## ZnSO4 [F-43m]
GGA-PBE results
mean atomic volume: 20 Å³ per atom
experiment: ZnSO4 (Pnma): volume = 11.48 Å³/atom (diffraction)

## Br1 Cl1 Cs1 Li1 [No. 160]
PET-OMat-S+D3(BJ) (machine-learned potential) results
elastic tensor component C11: 4.02 GPa
elastic tensor component C12: 31.87 GPa
elastic tensor component C13: 15.00 GPa
elastic tensor component C33: 47.06 GPa
elastic tensor component C44: 8.27 GPa

## Cd1 Hg1 S1 Te1 [No. 160], in the unit cell of HgZnSTe
DFT-LDA results
average nearest-neighbour interatomic distance: 2.491 Å
average distance from the Cd site to the atoms in its nearest-neighbour shell: 2.413 Å

## Pt2 S7 Se1 Sn2 [No. 156]
HSE06@PBE results
calculated band gap: 1.1 eV

## Al1 In3 P3 Sb1 [No. 160]
DFT-LDA results
remark: doubtful: it includes the strain energy of another functional's geometry
ΔHf: -0.2 eV atom⁻¹

## ordered RuGe0.25Si0.75 [No. 146], +2.4% axial strain in the [0001] direction
PET-OMat-S (machine-learned potential) results
mean atomic volume: 14 Å³ per atom

## Mo1 N2 V1 [No. 187], -0.5% equibiaxial strain in (0001)
PET-OMAD-S (machine-learned potential) results
energy difference ΔE with respect to the unstrained lattice: 0.897 meV atom⁻¹
average in-plane stress (tensile positive): -3.205 GPa

## Al1 Ga2 P3 [No. 9]
SevenNet-0 (machine-learned potential) results
energy per atom referenced to the Imm2 atomic arrangement: -0.027 meV atom⁻¹

## Au2ZnSnS4 [I-4]
GGA-PBEsol results
ΔHf: -0.3 eV atom⁻¹

## Al1 O4 Rb1 V1 [No. 8]
PBE+U results
length of lattice vector a: 11.08 Å
cell parameter along the b axis: 9.085 Å
c lattice constant: 5.580 Å
angle β between the conventional lattice vectors a and c: 118.0 °

## Bi1 Cl3, isolated sheet, in-plane uniaxial ε = +1.6%, ⊥ shortest lattice translation, other dimensions kept constant
HSE06 hybrid DFT results
calculated direct band gap: 4.247 eV

## Ti2Nb3CrN6 [P3m1], -1% uniaxial strain along [11-20]
PET-OMat-S (machine-learned potential) results
mean atomic volume: 10 Å³ per atom